DFT results

## RuCoZnGe (ruthenium cobalt zinc germanide) (space group F$\bar{4}$3m)
PBEsol results
density of states within about 0.4 eV of the Fermi level: 0.487 states/eV per atom

## TiWV$_2$O$_8$ (titanium tungsten vanadium oxide) (space group P2), 1/1 superlattice
PBEsol results
density of states within about 0.4 eV of the Fermi level: 0.476 states/eV per atom
spin polarisation near the Fermi level: 69.92 %
largest spin moment on one atom: 1.605 μB

## Hf2Ti2CN (space group P2), 2 + 2 superlattice
PBEsol results
density of states within about 0.4 eV of the Fermi level: 0.542 states/eV per atom

## Pd (space group Fm$\bar{3}$m)
revPBE results
remark: doubtful
density of states within about 0.4 eV of the Fermi level: 1.607 states/eV per atom

## MoVTeSSe2 (space group P3m1), 1 + 1 superlattice
LDA (VWN) results
density of states within about 0.4 eV of the Fermi level: 0.422 states/eV per atom
spin polarisation near the Fermi level: -11.62 %
largest spin moment on one atom: 0.494 μB

## Ti$_2$GaC MAX phase
PBE results
density of states within about 0.4 eV of the Fermi level: 0.377 states/eV per atom

## α-Ti
WC results
density of states within about 0.4 eV of the Fermi level: 1.198 states/eV per atom

## Cd$_2$MgN$_2$ (cadmium magnesium nitride) (space group I4/mmm)
TPSS results
density of states within about 0.4 eV of the Fermi level: 0.242 states/eV per atom

## C15 MgZn$_2$ (space group Fd$\bar{3}$m)
PBE results
density of states within about 0.4 eV of the Fermi level: 0.262 states/eV per atom

## Fe2Pt4CuNi (space group Pmma), 2 + 2 superlattice
PBE results
density of states within about 0.4 eV of the Fermi level: 0.881 states/eV per atom
spin polarisation near the Fermi level: -51.50 %
largest spin moment on one atom: 3.194 μB

## TiCrNi2Sb2 (space group R3m)
r2SCAN results
density of states within about 0.4 eV of the Fermi level: 0.515 states/eV per atom
spin polarisation near the Fermi level: 75.93 %
largest spin moment on one atom: 3.605 μB

## FeB (iron boride) (space group Pnma)
r2SCAN results
density of states within about 0.4 eV of the Fermi level: 0.594 states/eV per atom
spin polarisation near the Fermi level: -34.74 %
largest spin moment on one atom: 1.851 μB
expt.: ordered moment = 1.1 μB (for Fe, 4 K, magnetisation)